W2Mo2NbCrC6 (space group Cm), -3.6% biaxial strain in the (001) plane; HISS; calculated band gap: 0.00 eV
BaCaIr3Rh (space group #166); r²SCAN; ρ: 12.40 g/cm^3; ⟨dNN⟩: 2.859 Å; a-axis length: 5.389 Å; unit-cell edge length c: 27.38 Å; mean bond length between the Ba site and its 16 nearest neighbours: 3.240 Å
Pb2BiTaO6 (space group #12); MACE-MPA-0+D3(BJ) (machine-learned potential); mean atomic volume: 15.2 Å^3/atom
W2Ti2S3Te5 (space group #156); r²SCAN (remark: doubtful: it includes the strain energy of another functional's geometry); formation energy per atom: -0.59 eV per atom
C4H20Cl6Ir2O6 (space group #2); HSE06+D3; calculated band gap: 3.73 eV
La4AsS7 (space group #115); GGA-PBEsol; formation energy per atom: -1.83 eV per atom
La2OsRhSi4 (space group #38), ε = +2% along [100], all other strain components zero; r²SCAN; ⟨dNN⟩: 2.611 Å; shortest center-to-vertex distance in the Os coordination polyhedron: 2.396 Å; d_max from Os to its first coordination shell: 2.427 Å
Nb2TaVGe4Sb4 (space group #107); MGGAC; D(E) averaged from about 0.4 eV below to about 0.4 eV above EF: 0.252 states/eV per atom
r-BN (space group R3m), at 6 GPa; rVV10 (remark: doubtful); hole effective mass (harmonic mean over directions): 0.905 mₑ
LaOsSbO6 (space group P312); r²SCAN; net spin moment: 0.22 μB/atom
BeCu2PbS4 (space group #121); r²SCAN; D(E) averaged from about 0.2 eV below to about 0.2 eV above EF: 0.334 states/eV per atom
Mn2Al3Ga3 (space group #35); GGA-PBEsol; D(E) averaged from about 0.2 eV below to about 0.2 eV above EF: 0.375 states/eV per atom; spin polarization near the Fermi level: 28.59 %; highest spin magnetic moment among all atomic sites: 1.923 μ_B; total energy with respect to the C222-ordered phase: 8.168 meV per atom
NaSrHfNbO6 (space group #216), +2% equibiaxial strain in (001); r²SCAN; CBM effective mass: 0.55 mₑ
In2AlGaSe6 (space group #1), uniaxial strain ∥ [001]: +0.75%; GLLB-SC; calculated smallest valence-to-conduction band gap at the same k-point: 2.267 eV
W3GaC2 (space group #194); HSE (remark: doubtful: it includes the strain energy of another functional's geometry); formation energy per atom: 0.20 eV per atom
NaCuSe (space group #67), -1% equibiaxial strain in (001); r²SCAN (remark: doubtful: it relaxed to a cell whose proportions differ from the given one's by over 8%); mean atomic volume: 24.7 Å^3/atom; vs measured: unstrained NaCuSe (P4/nmm): volume 19.11 Å³/atom (diffraction)